Calculated properties

At the PET-OMat-S (machine-learned potential) level, HfNi3Si4 in Pm shows a volume of 13.9 A^3/atom. At the r²SCAN level, CuTa2O6 in P-42_1m shows a volume of 11.5 A^3/atom. According to PBEsol, Mn2S3 in R-3c has a volume of 14.5 A^3/atom. According to r²SCAN, V2MoNi in P4/mmm has a volume of 13.1 A^3/atom. At the r²SCAN level, Ni3Si4 in C2/m (+1.2% biaxial strain in the (010) plane) shows a volume of 12.6 A^3/atom. At the PBEsol level, PbSn2HgTe4 in Imma (Imma-type order, 46% pairs of dissimilar atoms) shows a volume of 30.6 A^3/atom. According to MACE-MPA-0 (machine-learned potential), TaIr3 in I4/mmm has a volume of 15.1 A^3/atom. Measurements on TaIr3 (Pm-3m) find a volume of 14.70 Å³/atom (diffraction). According to PBEsol, Zn5Cu in P4/mmm has a volume of 13.5 A^3/atom. At the PBEsol level, Mg4SSe2Te in C222 (P-4m2 ordering) shows a volume of 26.8 A^3/atom. According to r²SCAN+D3(BJ), TiPt2S2Se4 in P-3m1 ((0001) biaxial strain, ε = +1%) has a volume of 20.9 A^3/atom. At the HSE06 level, Sr2ZnAsSb in Cmc2_1 shows a volume of 30.3 A^3/atom. According to rVV10, C6H14AgN4O12 in P-1 ((001) biaxial strain, ε = +2%) has a volume of 9.5 A^3/atom. According to LDA, CaSn2Bi2 in R-3m has a volume of 30.5 A^3/atom. At the PET-OMat-S+D3(BJ) (machine-learned potential) level, CsH5P2O8 in P-1 ((100) biaxial strain, ε = -1.5%) shows a volume of 12.0 A^3/atom. Experiment gives unstrained CsH5P2O8 (P-1) a volume of 12.22 Å³/atom (diffraction). According to GFN1-xTB (tight binding), ordered Sn0.4Ge0.3Si0.3 in Imm2 ((001) biaxial strain, ε = -3%) has a volume of 26.1 A^3/atom. At the rVV10 level, TiVSn2S8 in P-3m1 (-2.4% biaxial strain in the (0001) plane) shows a volume of 20.7 A^3/atom. At the r²SCAN level, Ba4Zn2PNAs2 in Pm (-1% biaxial strain in the (001) plane) shows a volume of 28.6 A^3/atom. At the HSE12s level, ScCo2Ga4 in R-3m shows a volume of 14.4 A^3/atom. At the WC level, Y2SiGe in Amm2 shows a volume of 21.6 A^3/atom. At the PBEsol level, PdAgCuO4 in Imma shows a volume of 11.8 A^3/atom. At the PET-MAD-S 1.6 (machine-learned potential) level, Cs4Ag2PAs in Amm2 ((100) biaxial strain, ε = -0.8%) shows a volume of 35.6 A^3/atom. At the HSE06 level, K2Li2HfS4 in C2/m shows a volume of 21.4 A^3/atom. At the LDA level, CH4 in I-43m shows a volume of 7.5 A^3/atom. At the r²SCAN level, Hg2SeS in P-4m2 shows a volume of 27.9 A^3/atom. According to PET-MAD-S 1.6 (machine-learned potential), HfTiGa4Al6 in I-42m has a volume of 17.1 A^3/atom. At the SevenNet-0 (machine-learned potential) level, ordered PbS0.2Se0.8 in Immm shows a volume of 29.5 A^3/atom. According to OFR2, BaS in P63/mmc has a volume of 31.3 A^3/atom. In experiments on BaS (Fm-3m), the volume is 32.58 Å³/atom (diffraction). At the CHGNet 0.3.0+D3(BJ) (machine-learned potential) level, GeF4 in I-43m shows a volume of 15.8 A^3/atom. Measurements on it find a volume of 16.50 Å³/atom (diffraction). At the rev-vdW-DF2 level, MoSn2S2Se4 in P3m1 (P = 3 GPa) shows a volume of 21.5 A^3/atom. At the PBEsol level, MgTiGe2O7 in C2 shows a volume of 11.6 A^3/atom. At the SevenNet-0 (machine-learned potential) level, Au3NbTe4 in Imm2 shows a volume of 30.1 A^3/atom. According to rVV10, PuRh3 in Pm-3m (+3% biaxial strain in the (110) plane) has a volume of 17.0 A^3/atom. In experiments on unstrained PuRh3 (Pm-3m), the volume is 16.51 Å³/atom (diffraction).